DFT results

- LaScS₂ (R3̄m): HISS atomic volume 21 Å3/atom
- VB2 (R-3m), -1.6% uniaxial strain along [0001]: HSE06 (remark: without LO-TO splitting) highest phonon wavenumber at q = 0 (without LO–TO splitting) 995 1/cm
- Au₂Cu (I4/mmm): r2SCAN ρλ figure of merit for basal-plane transport 8.002 10⁻¹⁶ Ω m², ρλ along the c-axis 8.999 10⁻¹⁶ Ω m²
- SrIr₂As₂ (I4/mmm): HISS atomic volume 20 Å3/atom
- TiTaRuAl₅ (P4/mmm): PBEsol average DOS within approximately ±0.2 eV of the Fermi level 0.664 states/eV per atom, Voigt–Reuss–Hill shear modulus 72.64 GPa, polycrystalline Young's modulus (Hill) 186.6 GPa, C11 203.9 GPa, C12 146.3 GPa, C13 92.60 GPa
- SrCaZr₂O₆ (Pmc2₁): r2SCAN ε_s 36
- Bi₃SbS₄Te₂ (Pm): r2SCAN+D3(BJ) electron band mass 0.20 m_0
- zinc-blende CdSe (F-43m): PBEsol electron band mass 0.05 m_0 [expt.: CdSe (F-43m): electron mass = 0.119 m_e (film, doped, 10.5 nm, 4.2 K, cyclotron resonance)]
- Pb₂ClF₅ (I4mm): G0W0+BSE binding energy E_b of the lowest-energy direct exciton 1.843 eV, first bright exciton energy E_X 3.639 eV, n at 589 nm including e–h interaction 1.863
- t-LaNbO₄: PBEsol lowest zone-center optical phonon frequency (negative if imaginary) 78.87 1/cm, one-third of the trace of the high-frequency dielectric tensor 4.768, orientationally averaged refractive index in the long-wavelength limit 2.184, birefringence (n_e − n_o) -0.050 [expt.: LaNbO4 (C2/c): refractive index = 2.2 (at 589 nm, greatest principal value)]
- In₅As₂P₃ (R3m): GFN1-xTB (tight binding) C44 14.95 GPa, VRH Poisson's ratio 0.364, theoretical Vickers hardness (H_v, empirical model) 2.753 GPa, polycrystalline longitudinal sound velocity 4.132 km/s, transverse wave speed c_T in a polycrystalline solid 1.909 km/s, Debye temperature from elastic wave velocities 213.1 K
- Ta2Pb (I4/mmm): MS2 atomic volume 19 Å3/atom
- KSeBiS (Cm): SG4 calculated band-gap energy 0.9 eV
- TaOBr₂I (C2/m): rVV10 (remark: doubtful) electron band mass 4.08 m_0
- AgAuSe₂ (C2/m): HSE06 average DOS within approximately ±0.2 eV of the Fermi level 0.059 states/eV per atom
- BaGeO₃ (R3̄), +0.5% biaxial strain in the (11-20) plane: HSE06 calculated band-gap energy 5.1 eV
- MoSi2-type Ti₂Zn: LDA+SOC lowest zone-center optical phonon frequency (negative if imaginary) 193.6 1/cm
- MgCdGe₂P₄ (I4̄): LMBJ calculated lowest direct band-gap energy E_dir 2.140 eV
- Mg₄SnSe₅ (Immm): HSE06 electron band mass 0.30 m_0
- KRhSe₂ (R3̄m): PBEsol (remark: doubtful) one-third of the trace of the high-frequency dielectric tensor 12.65, orientationally averaged refractive index in the long-wavelength limit 3.557
- SrCaSe₄ (P2/c): HSEsol K_0 42 GPa
- B19 MoIr, +2% biaxial strain in the (001) plane: r2SCAN (remark: doubtful: differences from other cells or methods may come from unequal k-meshes, smearings or other settings) lowest zone-center optical phonon frequency (negative if imaginary) 28.55 1/cm
- Ag₂NiSnS₄ (Fmm2): BEEF-vdW atomic volume 23 Å3/atom
- In₂AlBAs₄ (Amm2), +2.25% biaxial strain in the (001) plane, other dimensions held: r2SCAN strain energy per atom 10.94 meV/atom, average of the two in-plane principal stresses (tension taken as positive) 3.223 GPa
- CuGeF₆ (P1̄), -1% biaxial strain in the (001) plane: HSE06 calculated band-gap energy 4.6 eV
- Hf3TaC4 (I4/mmm): HSE06 calculated band-gap energy 0.0 eV
- Mg₂CdZnS₄ (R3m): TASK reciprocal of the direction-averaged inverse hole effective mass 1.286 m_0
- K₄SSe (P4/mmm): HSE06 (remark: doubtful) reciprocal of the direction-averaged inverse hole effective mass 3.293 m_0
- Ca₂AlNbO₆ (Fm3̄m): r2SCAN frequency of the highest optical mode at Γ in the computed cell 907.7 1/cm
- Zr2GeC (R-3m): HSE06 average DOS within approximately ±0.2 eV of the Fermi level 0.371 states/eV per atom, Fermi velocity averaged over the Fermi surface 6.028 10⁵ m/s
- NaLiAu2Pb2Te4 (P2), -3% uniaxial strain along [100]: HSE06 atomic volume 31 Å3/atom
- Ba₂SnO₄ (Fddd): HSE06 atomic volume 20 Å3/atom [expt.: Ba2SnO4 (I4/mmm): volume = 16.17 Å³/atom (diffraction)]